DFT results

NaCu3Te2 [R3m]
functional: r²SCAN+rVV10
magnetic moment: 0.00 μ_B/atom

PdSiSe₃ [Cmmm]
functional: r²SCAN+rVV10
calculated density: 5.26 g/cm^3
crystal binding energy relative to isolated atoms: 3.90 eV per atom

Cr2Co3H6 [C2/m]
functional: r2SCAN
formation energy per atom: 0.11 eV per atom

Mn3Fe3Sc4Cr2O18 [P31m]
functional: r²SCAN+U
maximum magnetic moment on an individual atom: 3.84 Bohr magnetons
spontaneous magnetization: 0.18 T
energy by which FM order is favored over the best competing order: -100.8 meV per magnetic atom

Cu2CoGeS4 [I-42m]
functional: r2SCAN
volume: 18.1 A^3/atom
measured: volume 18.35 Å³/atom (diffraction)

In2Ge [P21/m]
functional: r2SCAN
volume: 25.4 A^3/atom

ZrFe2Cu [R-3m]
functional: r2SCAN
maximum magnetic moment on an individual atom: 2.50 Bohr magnetons
spontaneous magnetization: 0.00 T
Fermi-level spin polarization magnitude: 0.00 %
energy by which FM order is favored over the best competing order: -17 meV per magnetic atom

Pd₄Ni₂Te [I4/mmm]
functional: r2SCAN
formation energy per atom: -0.09 eV per atom

Re₂BaO₇ [C2/c]
functional: DD-RSH-CAM with spin-orbit coupling
calculated energy gap: 1.79 eV

Nb₃C₃Sb [I4/mmm]
functional: r2SCAN
formation energy per atom: -0.50 eV per atom

BiSb2Se5 [Pbam], no spin
functional: r²SCAN+rVV10
formation energy per atom: -0.30 eV per atom

Tm₂GeTe₄ [P2/c]
functional: r²SCAN+rVV10
formation energy per atom: -1.16 eV per atom